First-principles data

r2SCAN meta-GGA predicts that Pd8In2Sb (C2/m) has a density of states at the Fermi energy of 0.42 per eV per atom.
r2SCAN shifted to the HSE06 gap predicts that LaMgAuP2 (P3m1) has a theoretical onset energy in excess of the band gap Eg of 0.68 eV, a lowest photon energy with direct absorption coefficient α_dir ≥ 10 μm⁻¹ of 1.95 eV, a 589 nm absorption coefficient due to k-conserving transitions of 21 per μm and a limiting efficiency of a 0.5-micrometre-thick solar cell based on the direct absorption spectrum of 14.0 %.
r2SCAN+rVV10 gives BaSrAg2As2 (P-3m1) a conduction-band effective mass parallel to the ab plane of 0.054 m₀ and an electron m* (∥ c) of 0.46 m₀.
r2SCAN+rVV10 shifted to the HSE06 gap predicts that C4H12F2Ga2N2O8P2 (P-1) has a lowest photon energy with direct absorption coefficient α_dir ≥ 1 μm⁻¹ of 7.69 eV, a theoretical onset energy in excess of the band gap Eg of 0.85 eV, a lowest photon energy with direct absorption coefficient α_dir ≥ 10 μm⁻¹ of 8.32 eV, a 589 nm absorption coefficient due to k-conserving transitions of 0.00 per μm and a limiting efficiency of a 0.5-micrometre-thick solar cell based on the direct absorption spectrum of 0.0 %.
r2SCAN meta-GGA predicts that Mg2In6Bi (C2/m) has a C_abs/V of a small sphere in water (400–700 nm) of 4.6 μm²/μm³ and a C_abs/V of a small sphere in water (700–1350 nm) of 1.3 μm²/μm³.
r2SCAN+rVV10 gives Na2Sn3Te6 (C2/m) a Sn 5s PDOS at EF (states/eV/Sn atom) of 0.38, a Sn 5p PDOS at EF (states/eV/Sn atom) of 0.038, a Te 5s PDOS at EF (states/eV/Te atom) of 0.006 and a Te 5p PDOS at EF (states/eV/Te atom) of 0.47.
r2SCAN meta-GGA gives Sr2Pt4AgGe3 (P-4m2) a ρλ product along the least favorable axis of 24.3 ×10⁻¹⁶ Ω m².
r2SCAN+rVV10 gives Ba3Ga2Se6 (C2/c) a V/N of 30 Å³ per atom.
r2SCAN meta-GGA gives Ti2NbGa (Cmcm) a C_abs/V of a small sphere in water (400–700 nm) of 12 μm²/μm³ and a C_abs/V of a small sphere in water (700–1350 nm) of 4.9 μm²/μm³.
r2SCAN+rVV10 gives C14H20Cl2N2Na2O7S2 (C2) a closest Na–O contact distance of 2.31 Å.
r2SCAN meta-GGA predicts that CaNiIrGa2 (I-4m2) has a ρλ product along the least favorable axis of 15.0 ×10⁻¹⁶ Ω m².
r2SCAN meta-GGA predicts that Sc2IrPtAl4 (Amm2) has a closest Ir–Al contact distance of 2.51 Å, a closest Pt–Al contact distance of 2.53 Å, a closest Sc–Ir contact distance of 2.72 Å and a closest Sc–Pt contact distance of 2.73 Å.
r2SCAN+rVV10 gives NH4BeF3 (P21/c) a valence-band separation Ev1 − Ev2 of 0.00 eV.
r2SCAN meta-GGA predicts that La2Pt4InGa3 (P-4m2) has a hyperbolic bandwidth of 0.00 eV and a mean imaginary dielectric constant ε₂ due to interband transitions at wavelengths of 800 to 2500 nm of 39.
HSE06 hybrid DFT predicts that Mg3VO4 (Pm-3m) has a maximum absolute local magnetic moment on V (atomic-sphere integration) of 2.19 Bohr magnetons.
r2SCAN meta-GGA gives Fr2HgH4 (Pnma) a Hg 5d PDOS per atom integrated over occupied states of 9.9, a VBM-referenced center of mass of the occupied Hg 5d partial DOS of -5.65 eV, a H 1s PDOS per atom integrated over occupied states of 1.5 and a VBM-referenced center of mass of the occupied H 1s partial DOS of -1.54 eV.
r2SCAN meta-GGA predicts that AgBi2IrO8 (Cmmm) has a magnetic moment of 0.0 μ_B/atom.
r2SCAN+rVV10 gives Cs2AgNbS4 (Fddd) a V/N of 31 Å³ per atom. In the lab, it shows a volume of 32.21 Å³/atom (diffraction).
r2SCAN meta-GGA predicts that Zn2HfF8 (C2/m) has a Zn 3d PDOS per atom integrated over occupied states of 10, a VBM-referenced center of mass of the occupied Zn 3d partial DOS of -2.73 eV, a Hf 5d PDOS per atom integrated over occupied states of 1.4, a VBM-referenced center of mass of the occupied Hf 5d partial DOS of -3.66 eV, a F 2p PDOS per atom integrated over occupied states of 5.7 and a VBM-referenced center of mass of the occupied F 2p partial DOS of -2.52 eV.
r2SCAN meta-GGA predicts that NaLaTc2O8 (I-4) has a distance to the convex hull of 46 meV/atom, a cohesive energy (E_coh) of 5.49 eV/atom and a D_calc of 4.87 g cm⁻³.
r2SCAN meta-GGA predicts that Ba10TiRu4O20 (Fmm2) has a G of 56.9 GPa, an elastic modulus (E) of 146 GPa, a Poisson ratio (ν) of 0.29, a D_calc of 6.64 g cm⁻³, an inverse volume compressibility of 115 GPa and a universal anisotropy index (5G_V/GR + KV/KR − 6) of 0.32.
r2SCAN meta-GGA gives Ni4In2N (I4/mmm) an average Bader volume of Ni of 12.3 Å³, an average Bader volume of In of 18.6 Å³ and an average Bader volume of N of 7.6 Å³.
r2SCAN meta-GGA gives Ba3ZnTiWO9 (P63mc) a magnitude of CQ(Ti) of 13.1 MHz, a highest Ti NQR frequency of 2.81 MHz, a W-site Vzz of -0.04 ×10²¹ V/m² and a W quadrupolar asymmetry parameter ηQ of 0.00.
r2SCAN meta-GGA gives BaCu5AgP2 (P4/mmm) a reflectance dip wavelength of 440 nm and a minimum reflectance of the dip of 35 %.